BaGaSiH (space group P3m1) was studied in r2SCAN, where its calculated band gap equals 0.77 eV.

Within HSE06, Tl2HfO3 (thallium hafnium oxide) (space group Cmcm) is found to have a calculated least direct gap of 3.35 eV.

NaCoF3 (sodium cobalt fluoride) (space group Pnma) was studied in r2SCAN+U, where its formation energy equals -2.63 eV per atom.

In experiments on V2O5 (Pmmn), the smallest direct gap is 2.3 eV (powder, diffuse reflectance). V2O5 (space group I41) was studied in HSE06, where its calculated least direct gap equals 4.52 eV.

Within r2SCAN+U+rVV10, CoO (space group P42/mnm) is found to have a calculated band gap of 1.26 eV.

LiCrO(SO4) (space group C2/c) was studied in r2SCAN+U, where its net magnetic moment equals 0.00 μB per atom.

Li3NiFe2O6 (lithium nickel iron oxide) (space group P-1) was studied in r2SCAN+U, where its density equals 4.46 g/cm³ and its energy above competing phases equals 25 meV/atom.

intermetallic Na5Pd6Pb3 (space group Cm) was studied in r2SCAN, where its density equals 7.67 g/cm³, its cohesive energy equals 3.00 eV/atom and its states at Fermi level equals 0.35 per eV per atom.

Li2Mn2O5 (lithium manganese oxide) (space group P-1) was studied in r2SCAN+U, where its formation energy equals -2.04 eV per atom.

SrNi3Ge2 (strontium nickel germanide) (space group P63/mmc) was studied in r2SCAN, where its density equals 6.83 g/cm³, its cohesive energy equals 4.37 eV/atom and its states at Fermi level equals 0.428 per eV per atom.

La3NbSb5 (space group P-62m) (no spin) was studied in r2SCAN+rVV10, where its density equals 7.46 g/cm³, its cohesive energy equals 4.80 eV/atom and its states at Fermi level equals 0.371 per eV per atom.

FeRuO3F2 (space group C2) was studied in r2SCAN, where its largest atomic moment equals 3.63 μB, its magnetisation equals 0.00 T and its lead of parallel spins over the best other order equals -36 meV per magnetic atom.

LuOCl (space group Pmmn) was studied in r2SCAN+D4, where its density equals 6.01 g/cm³ and its energy above competing phases equals 63 meV/atom.

CrTiO4 (space group P2/c) was studied in PBE, where its lead of parallel spins over the best other order equals 17.2 meV per magnetic atom.

IrSeBr (space group Pnma) (NM calculation) was studied in r2SCAN+D4, where its volume equals 22.4 Å³ per atom.

beta′-MoO3 (space group P21/c) was studied in DD-r2SCANH with spin-orbit coupling, where its excess of the least direct gap over the band gap by DD-r2SCANH equals 0.00 eV.

Within PBE, Mg7Bi (space group P-6m2) is found to have a net magnetic moment of 0.00 μB per atom.

iron trihydride (space group Pm-3m) was studied in PBEsol+DMFT at 600 K with a fixed double counting, where its magnetic ions' share of the states at the poorer edge of the gap by DMFT, taken as 0 if there is no gap or a wide band sets it equals 0.0 %.

Rb3KNa2P2 (rubidium potassium sodium phosphide) (space group P-4m2) was studied in r2SCAN+rVV10, where its density equals 2.95 g/cm³, its energy above competing phases equals 41 meV/atom and its cohesive energy equals 1.94 eV/atom.

Ho2ThAsSe2 (space group Immm) was studied in r2SCAN, where its density equals 8.94 g/cm³, its energy above competing phases equals 27 meV/atom and its states at Fermi level equals 0.51 per eV per atom.

Within r2SCAN+U, Tl2Ti2O5 (thallium titanium oxide) (space group C2/c) is found to have a volume of 15.4 Å³ per atom.

As measured, V2O(PO4) (C2/c) has an ordered moment of 1.4 μB (single crystal, for V, 4 K, single-crystal neutron diffraction). V2O(PO4) (space group I41/amd) was studied in r2SCAN+U, where its largest atomic moment equals 1.92 μB and its size of the spin polarisation at Fermi level equals 100 %.

Within r2SCAN, NaCa2Ir3O9 (sodium calcium iridium oxide) (space group Cmcm) (remark: the magnetic order is undecided) is found to have a net magnetic moment of 0.26 μB per atom.

Within r2SCAN, intermetallic U2OsIr5 (space group P4/mmm) is found to have a volume of 16.2 Å³ per atom.

Co2As3S3 (space group R3) was studied in r2SCAN, where its density equals 5.50 g/cm³, its energy above competing phases equals 119 meV/atom and its cohesive energy equals 3.65 eV/atom.

CaBiO2I (space group Cmmm) was studied in r2SCAN+rVV10, where its formation energy equals -2.04 eV per atom.

CaBe(CO3)2 (space group P-4) was studied in r2SCAN, where its density equals 2.02 g/cm³ and its cohesive energy equals 5.98 eV/atom.

orthorhombic perovskite strontium hafnate (space group Pnma) was studied in r2SCAN, of the electrons alone, at long wavelengths, where its refractive index equals 2.020 and its birefringence equals 0.009.

When Pd2Ga (Pnma) is measured, the volume is 14.43 Å³/atom (295 K, diffraction) and the formation enthalpy is -193 kJ/mol (give or take 0.021, by high-temperature direct synthesis calorimetry). Within PBEsol, intermetallic Pd2Ga (space group I4/mmm) (compare: structure) is found to have a volume in PBEsol of 14.27 Å³ per atom and a formation energy in PBEsol of -0.593 eV per atom.

CuBS2 (space group P-4m2) was studied in r2SCAN+rVV10, where its formation energy equals -0.38 eV per atom.

Within r2SCAN, SrEuRh4As4 (strontium europium rhodium arsenide) (space group P4/mmm) is found to have a bulk modulus of 87 GPa.

LiTl3F6 (lithium thallium fluoride) (space group Fm-3m) was studied in HSE06, where its calculated band gap equals 4.52 eV.